orthorhombic La2AlGe2 [Immm] / r²SCAN+rVV10 / density 6.15 g/cm³ / energy above competing phases 71 meV/atom / cohesive energy 4.87 eV/atom / states at Fermi level 0.40 per eV per atom
triclinic Zr3SnO8 [P1] / DD-RSH-CAM with spin-orbit coupling / calculated excess of the least direct gap over the band gap by DD-RSH-CAM 0.02 eV
Sr4BiAsO [I4mm] / r²SCAN+rVV10 / bulk modulus 45 GPa
tetragonal Hf2Si [I4/mcm], (211)-oriented surface / BEEF-vdW, on RPBE's structures / adsorption energy of O by BEEF-vdW -3.30 eV
MgCu2-type ScFe2 / DFT (r2SCAN) / largest atomic moment 2.46 μB / magnetisation 0.89 T / size of the spin polarisation at Fermi level 31 % / lead of parallel spins over the best other order 151 meV per magnetic atom [observed: ScFe2 (P63/mmc): saturation moment per atom 0.7733 μB (powder, 4 K, magnetometry)]
orthorhombic V3Mn4Al [Pmmm], (010)-oriented surface / DFT (r2SCAN) / surface energy 2.16 J/m²
Mn3Pd5 [Cmmm], (110) surface / DFT (r2SCAN) / work function 4.18 eV
Ti2ZnAl [P4/mmm] / DFT (r2SCAN) / bulk modulus 116 GPa
tetragonal ZrMn3Pd12 [P4/mmm] / DFT (r2SCAN) / bulk modulus 166 GPa
tetragonal AgAlSnS4 [I-4], neutral S monovacancy, S-rich / DFT (r2SCAN) / defect formation energy 2.06 eV
orthorhombic CaGa2S4 [Cccm], (011)-oriented surface / DFT (r2SCAN) / ionization potential 6.78 eV
Sr3Ag2Sn3 [Cmcm] / r²SCAN+rVV10 / net moment 0.00 μB per atom
FeSi-type OsSi [P213] / hybrid DFT (HSE06) / calculated band gap 1.14 eV [observed: band gap 0.34 eV (direct)]
ZrAl2 [Cmmm] / DFT (r2SCAN) / net moment 0.00 μB per atom
HgCd4S5 [R3m] / hybrid DFT (HSE06) / calculated least direct gap 1.52 eV / calculated band gap with spin-orbit coupling 1.50 eV
tetragonal Ru2WSi [P4/mmm] / DFT (r2SCAN) / bulk modulus 312 GPa
schafarzikite-type MgSb2O4 / DD-r²SCANH with spin-orbit coupling / excess of the least direct gap over the band gap by DD-r2SCANH 0.00 eV
rhombohedral RbIn [R-3m] / r²SCAN+rVV10 / calculated band gap 0.00 eV
cubic YZrRh2 [Fm-3m] / DFT (r2SCAN) / energy of formation -0.80 eV per atom
MgAlON [Pca21] / hybrid DFT (HSE06) / calculated least direct gap 4.34 eV / density 3.04 g/cm³ / energy above competing phases 77 meV/atom
YFe4Al8 [I4/mmm], (100) surface / DFT (r2SCAN) / adsorption energy of whole H2O in r2SCAN -0.76 eV
Ti2Si3 [Pmmn] / DFT (r2SCAN) / bulk modulus 142 GPa
monoclinic YS2 [C2/m] / DFT (r2SCAN) / electronic permittivity by r2SCAN 6.21
tetragonal BaS3 [P-421m] / r²SCAN+rVV10 / bulk modulus 42 GPa